Simulation summary

With HSE06@PBE, we obtain for a nanosheet of 1T-tin(IV) selenide (space group P-3m1, No. 164) (N = 4 layers) a theoretical bandgap energy of 1.3 eV. In the lab, bulk SnSe2 (1T layered hexagonal (trigonal), P-3m1) shows a band gap of 1.0 eV (optical absorption).
Calculations on a neutral Al vacancy (site 2 of 7) in Al13Os4 (space group P-1) (34-atom cell) with AM05 yield an electronic DOS in a window of about ±0.4 eV centered on the Fermi energy of 0.294 states/eV per atom.
Calculations on HfTi3N4 (space group R-3m) with DFT (LDA) yield an electronic DOS in a window of about ±0.4 eV centered on the Fermi energy of 0.396 states/eV per atom.
With DFT-PBEsol, we obtain for ordered Sn0.25Ge0.25Si0.5C (space group Pm, No. 6) an excess enthalpy over a mechanical mixture of R3m SnSiC2 and R3m GeSiC2 of 19.53 meV atom⁻¹.
With PET-MAD-S 1.6 (machine-learned potential), we obtain for MoSi4C5 (space group P3m1, No. 156) a formation energy from the elements of -0.1 eV atom⁻¹.
With DFT-PBE, we obtain for an Al-on-C substitution in dolomite-type Mg0.5Cd0.5CO3 (space group R-3, No. 148) (substitution level 1/8) an a of 4.890 Å, a c-axis lattice parameter of 15.90 Å, a mean dopant–neighbour distance over the 3 closest atoms of 1.725 Å and a volumetric strain based on volume per atom of 2.178 %.
Calculations on NiPtV (space group Pmmm, No. 47) with DFT-PBEsol yield an a of 2.656 Å, a b lattice parameter of 3.591 Å and a c-axis lattice parameter of 7.968 Å.
Calculations on the (010) SnNiCu2 surface (space group P21/m, No. 11) (6.4 Å slab) with DFT-PBEsol yield a theoretical bandgap energy of 0.0 eV.
Calculations on PbSnMg4P4 (space group I-42m, No. 121) with PW91 yield a mean atomic volume of 22 Å^3/atom.
With PW91, we obtain for Ge substituting for Al in ScAlN2 (space group R-3m) (1 in 7) (remark: doubtful: it includes the strain energy of another functional's geometry) a substitutional energy of 3.9 eV.
With DFT-PBEsol, we obtain for the (11-20) surface of WSiC2 (space group P3m1) (7.7 Å film) a specific surface energy of 2.2 J m-2.
With GFN1-xTB (tight binding), we obtain for PbSi2N4 (space group R3m, No. 160) an incompressibility of 158 GPa.
Calculations on a neutral Hf monovacancy in AlNbHfC (space group P-3m1, No. 164) (simulation box of 32 atoms) with DFT-r2SCAN yield a mean outward relaxation of the nearest neighbours around the defect of 0.091 Å and a largest displacement magnitude among host-lattice atoms of 0.091 Å.
With rev-vdW-DF2, we obtain for ordered Ga0.4Al0.6Sb (space group Imm2, No. 44) a formation energy from the elements of -0.2 eV atom⁻¹.
With PET-OMAD-S (machine-learned potential), we obtain for Sn3C2Ge (space group P3m1) a mean atomic volume of 19 Å^3/atom.
Calculations on the (110) surface of BNbO4 (space group I41/amd) (4.4 Å film) with DFT-PBE yield a mean distance to the closest neighbouring atom of 1.587 Å, a slab thickness between the outermost nuclei of 4.013 Å and a smallest interatomic separation of 1.480 Å.
With DFT-PBEsol, we obtain for cubic barium silicide a mean atomic volume of 25 Å^3/atom. Experimentally, BaSi2 (P-3m1) has a volume of 25.20 Å³/atom (diffraction).
Calculations on a nanosheet of ZrBaTe6 (space group Amm2, No. 38) (N = 2 layers) with vdW-DF-cx (remark: doubtful) yield an electronic DOS in a window of about ±0.2 eV centered on the Fermi energy of 0.375 states/eV per atom.
Calculations on the (11-20) surface of SnGeSSe (space group R3m) (6.0 Å film) with DFT-PBEsol yield a theoretical bandgap energy of 0.4 eV.
Calculations on AlTaO4 (aluminium tantalate) (space group P2/c, No. 13) with DFT-r2SCAN yield a theoretical minimum direct band gap of 4.404 eV.
Calculations on the (010) Mo2WNb surface (space group Cmm2, No. 35) (9.1 Å slab) with DFT-PBE yield a work function φ of 4.6 eV.
Calculations on the (010) ordered Hf0.5Zr0.5O2 surface (space group P21/m, No. 11) (3.6 Å slab) with DFT-PBEsol yield an electron affinity of 2.4 eV.
Calculations on ZnCdSb3I (space group Cc, No. 9) with DFT-PBE yield an effective mass of electrons of 0.22 m0.
With DFT-PBE, we obtain for the (0001) hexagonal trilithium antimonide surface (16.7 Å slab) a valence band maximum below the vacuum level of 3.1 eV. As measured, Li3Sb (α, Na3As type, P63/mmc) has an ionisation energy of 3.9 eV (photoemissive threshold).